Benchmark for K2ZrGe2O7 (C2/c)

### Volume
| source | value | notes |
|---|---|---|
| DFT-LDA | 13.77 Å³/atom | calculated |
| HSE | 14.66 Å³/atom | calculated |
| r²SCAN+rVV10 | 14.22 Å³/atom | calculated |
| r²SCAN | 14.48 Å³/atom | calculated |
| expt. | 14.42 Å³/atom | diffraction |